Calculated properties

When the (101̄1) facet of PtNi₂ (space group #164) (10.7 Å thin film) is calculated with DFT-PBEsol, the total magnetic moment per atom is 0.54 μ_B/atom.
When Fe₆AlAsN₂ (space group #121) is calculated with HSEsol, the total magnetic moment per atom is 0.62 μ_B/atom.
When Co₃Ga (space group #194) is calculated with DFT-PBE, the total magnetic moment per atom is 0.96 μ_B/atom.
We ran SCAN on Co₃NiSi₂ (space group #6) and found that its total magnetic moment per atom is 0.37 μ_B/atom.
When CoAg (space group #166) is calculated with DFT-PBEsol, the total magnetic moment per atom is 0.88 μ_B/atom.
We ran RPBE on the (1 0 1) facet of KFe₂As₂ (space group #139) (7.1 Å thin film) and found that its total magnetic moment per atom is 0.62 μ_B/atom.
When a (100) film of MgFeF4 (about 10 Å thick ({110} on the underlying tetragonal axes), with H for the outermost F) is calculated with revPBE, the total magnetic moment per atom is 0.67 μ_B/atom.
When NiCu (space group #12) is calculated with DFT-PBE, the total magnetic moment per atom is 0.09 μ_B/atom.
We ran DFT-r2SCAN on Ni₃Fe (space group #139) and found that its total magnetic moment per atom is 1.26 μ_B/atom. When Fe0.25Ni0.75 (Pm-3m) is measured, the saturation moment per atom is 1.22 μB (single crystal, 300 K, atomically ordered, volume magnetization).
We ran DFT-PBE on the (10-10) surface of FeBC (space group P63mc) (9.4 Å film) and found that its total magnetic moment per atom is 0.87 μ_B/atom.
We ran DFT-PBE on L12 Pd₃Fe (space group #221) and found that its total magnetic moment per atom is 1.07 μ_B/atom. In experiments on it, the saturation moment per atom is 1.1 μB (magnetic induction).
When a (110) film of NiFe (ca. 10 Å thick, outermost iron exchanged for ruthenium) is calculated with DFT-PBEsol, the total magnetic moment per atom is 1.31 μ_B/atom.
We ran r²SCAN+rVV10 on a sheet of CrOCl (space group #59) (number of layers: 3) and found that its total magnetic moment per atom is 1.00 μ_B/atom.
We ran DFT-PBEsol on the (1 1 0) facet of Fe₅Co₂Ni₃ (space group #10) (4.3 Å thin film) and found that its total magnetic moment per atom is 1.90 μ_B/atom.
We ran DFT-r2SCAN on the (1 0 0) facet of CoCu₂ (space group #139) (3.7 Å thin film) and found that its total magnetic moment per atom is 0.66 μ_B/atom.
We ran DFT-PBEsol on VCo2Sn (space group Fm-3m) (remark: doubtful: the smearing may have much effect on the result) and found that its total magnetic moment per atom is 0.73 μ_B/atom. Experiment gives it a saturation moment per atom of 0.302 μB (L2_1 Heusler).
We ran DFT (LDA) on ordered Mo₀.₅W₀.₅IrO₄ (space group #2) and found that its total magnetic moment per atom is 0.09 μ_B/atom.
When Co₄NiPt₂Cu₅ (space group #25) is calculated with DFT-r2SCAN, the total magnetic moment per atom is 0.75 μ_B/atom.
We ran DFT-PBEsol on FePt₂Ni (space group #25) and found that its total magnetic moment per atom is 1.07 μ_B/atom.
We ran DFT-PBEsol on a (0001) film of RhPd₂ (around 14 Å thick, {111} surface in the parent cubic setting, substitutional Pt on the outermost Pd sites) and found that its total magnetic moment per atom is 0.00 μ_B/atom.
We ran DFT-PBEsol on the (1 1 0) facet of Mn₂ZnAl (space group #123) (3.8 Å thin film) and found that its total magnetic moment per atom is 1.69 μ_B/atom.
When the (0 1 0) facet of Li₂CuO₂ (space group #71) (5.4 Å thin film) is calculated with DFT (LDA), the total magnetic moment per atom is 0.18 μ_B/atom.
When the (1 1 0) facet of CoAgAl₂ (space group #123) (8.1 Å thin film) is calculated with DFT (LDA), the total magnetic moment per atom is 0.00 μ_B/atom.
We ran DFT-PBEsol on CoPt (space group #166) and found that its total magnetic moment per atom is 1.07 μ_B/atom. Experiment gives CoPt (P4/mmm) a net moment of 1.2 μB/atom.
We ran DFT-PBEsol on the (1 1 0) facet of Heusler Co₂MnGa (8.0 Å thin film) and found that its total magnetic moment per atom is 1.08 μ_B/atom.
When FeI₂ (space group #164) is calculated with rev-vdW-DF2 (remark: not the ground state), the total magnetic moment per atom is 1.33 μ_B/atom.
When the (1 0 0) facet of K₄IrO₄ (space group #87) (11.7 Å thin film) is calculated with PW91, the total magnetic moment per atom is 0.33 μ_B/atom.
When MoCoSi (space group #216) is calculated with DFT-PBEsol, the total magnetic moment per atom is 0.23 μ_B/atom.
When EuMg₂Bi₂ (space group #164) is calculated with r²SCAN+D4, the total magnetic moment per atom is 1.40 μ_B/atom. As measured, EuMg2Bi2 (P-3m1) has a saturation moment per atom of 1.36 μB (trigonal CaAl2Si2-type, single crystal, 2 K, SQUID magnetometry).
When the (001) surface of V4GaS8 (space group F-43m) (4.8 Å film) is calculated with DFT-PBEsol, the total magnetic moment per atom is 0.23 μ_B/atom.
We ran DFT (LDA) on the (1 1 0) facet of MnFe (space group #221) (11.6 Å thin film) (remark: doubtful) and found that its total magnetic moment per atom is 1.15 μ_B/atom.
We ran RPBE on CsTiI₂Cl (space group #123) and found that its total magnetic moment per atom is 0.40 μ_B/atom.